Mg5Ge (R32, no. 155) by PBE => near-Fermi-level density of states (DOS, window half-width ≈ 0.2 eV) 0.464 states/eV per atom
CoNiGeSi (Pmm2, no. 25), (110) face, d_slab = 4.4 Å by PBE => work function φ 4.78 eV
quaternary Heusler VFeCoAl (F-43m), (110) surface, 6.0 Å film by AM05 => near-Fermi-level density of states (DOS, window half-width ≈ 0.2 eV) 0.850 states/eV per atom, spin polarization near E_F -6.29 %, maximum local spin moment 0.598 μB
Pb2SSe (R-3m, no. 166) by revPBE => calculated direct gap E_g,dir 0.362 eV [experiment: PbS0.5Se0.5 (alloy, Fm-3m): band gap 0.33 eV (300 K)]